DFT results

According to GGA-PBEsol, Ni2Ge in P6_3/mmc has a volume of 11.4 Å^3/atom.

At the optB88-vdW level, cubic HfB shows a DOS within ~0.2 eV of EF of 0.566 states/eV per atom, an average vF of 6.689 10⁵ m/s, a Hill shear modulus of 90.31 GPa, an E_Hill of 231.0 GPa, an elastic modulus C11 of 399.9 GPa and an elastic modulus C12 of 61.25 GPa.

At the GGA-PBEsol level, Zn2Hg2Se3Te in Pm (under an applied pressure of 2 GPa) shows a lattice parameter a of 6.949 Å, a lattice parameter b of 4.151 Å, a unit cell dimension c of 7.173 Å, a mass per unit volume of 7.196 g cm⁻³, an average nearest-neighbor distance of 2.509 Å and a smallest first-neighbour distance of tellurium of 2.588 Å.

According to PET-OMat-S (machine-learned potential), ScGa4Al3N8 in Pm (ε_[100] = -3%, uniaxial) has a strain energy of 8.428 meV atom⁻¹ and a uniaxial stress σ (positive in tension) of -7.636 GPa.

At the GGA-PBEsol level, SnSi5 in P3m1 shows a bulk modulus of 79 GPa.

According to GGA-PBE, Ni3AgCuIn in P-6m2 (remark: doubtful) has a DOS within ~0.2 eV of EF of 0.645 states/eV per atom.

At the GLLB-SC level, Ba2TiSnO6 in Fm-3m shows a computed bandgap of 4.79 eV.

Experimentally, KCl (Fm-3m) has a volume of 31.15 Å³/atom (diffraction). According to SCAN, rock-salt KCl in Fm-3m has a volume of 30.6 Å^3/atom.

At the AM05 level, InAlPAs in Pmm2 (-0.5% uniaxial strain along [001]) shows a computed smallest valence-to-conduction band gap at the same k-point of 1.104 eV.

Experimentally, CO2 (Pa-3) at ambient pressure has a volume of 14.82 Å³/atom (150 K, diffraction). At the MACE-MPA-0 (machine-learned potential) level, CO2 in P3_221 (under an applied pressure of 4 GPa) shows a volume of 7.2 Å^3/atom.

According to TPSS, InAu7O4 in C2/m (under biaxial strain of +2% in the (100) plane) has a volume of 18.7 Å^3/atom.

At the r²SCAN level, WSiC2 in I-42d (under biaxial strain of -1% in the (001) plane) shows a DOS within ~0.2 eV of EF of 0.601 states/eV per atom.